ZrGeO4 (Pmn21), Ta substituting for Zr, 1 in 4 by r²SCAN => unit-cell parameter a 3.072 Å, b-axis length 9.340 Å, lattice parameter c 4.626 Å, mean distance between the dopant and its 6 nearest neighbours 2.008 Å, ΔV_atom/V_atom -0.439 %
AuCu₂Sn intermetallic (Cmcm, no. 63), (110) slab, 10.0 Å film by PBEsol => WF 4.5 eV
AlIn₄Ga₃N₈ (aluminum indium gallium nitride) (P-4, no. 81) by PBE => harmonic average of the effective mass of holes over crystal directions 0.177 mₑ, energy of mixing ΔE_mix (reference states: In₅Ga₃N₈ and Al₅Ga₃N₈, both in space group P-4) 19.78 meV/atom
β-gallia, (100) slab, 17.9 Å film by HSE06@PBE => calculated energy band gap 4.0 eV; vs observed: bulk Ga2O3 (β, C2/m): optical gap 4.7 eV (single crystal, (100) face, UV transmission)
Ge₂N₂O (Cc, no. 9), (010) slab, 10.8 Å film by PBE => CBM depth below vacuum 4.8 eV
HgCd₃SeTe₃ (R3m, no. 160), (11-20) slab, 9.1 Å film by PBEsol => specific surface energy 0.2 J/m²
ScBiAl₂O₆ (scandium bismuth aluminum oxide) (P4₂/mcm, no. 132) by HSE06 => calculated energy band gap 3.6 eV
CCOC (I4/mmm, no. 139), (100) slab, 7.6 Å film by LDA => mean nearest-neighbour distance 2.236 Å, slab thickness between the outermost nuclei 6.512 Å, minimum nearest-neighbour distance 1.879 Å
C15 Al₂Ca (Fd-3m, no. 227), neutral Al antisite on the Ca site (Al_Ca), 24-atom cell, Al-rich by LDA => formation energy 0.6 eV
Li3Cl2Br (C2/m), Se substituting for Br, 1 in 5 by AM05 => net μ_spin per cell 0.999 μB, largest single-site spin moment (m_max) 0.435 μB
Cd2Zn3S4Te (R3m) by revPBE+D3 (remark: doubtful: it includes the strain energy of another functional's geometry) => formation energy -0.7 eV atom⁻¹
Sn3Ge3N8 (P-6), neutral Sn vacancy, 28-atom cell, from the pure elements by PBE => formation energy 7.6 eV
HfZrNb₂O₈ (hafnium zirconium niobium oxide) (Pm, no. 6) by PBEsol => unit-cell parameter a 5.348 Å, b-axis length 3.279 Å, lattice parameter c 7.809 Å
w-BN (P63mc), (10-10) surface, 13.3 Å film by non-SCC DFTB+LJ (tight binding) => calculated minimum direct band gap 5.343 eV; vs observed: BN (hexagonal (h-BN), P63/mmc): smallest direct gap 6.45 eV (film, doped, 300 K, photocurrent excitation spectroscopy)
Bi3SbSe3Te3, neutral Te vacancy (next to 3 Bi) in a sheet, 20-atom cell by revPBE (remark: doubtful) => valence band maximum below the vacuum level 4.7 eV
wurtzite AlP (P63mc), (10-10) surface, 16.7 Å film by PBEsol => calculated energy band gap 1.7 eV; vs observed: bulk AlP (cubic, F-43m): band gap 2.4 eV (298 K)